Computed values

| compound | functional | total magnetic moment per atom [μ_B/atom] | lab value |
|---|---|---|---|
| L12 FePd3 | PBEsol | 1.08 | saturation moment per atom = 1.1 μB (magnetic induction) |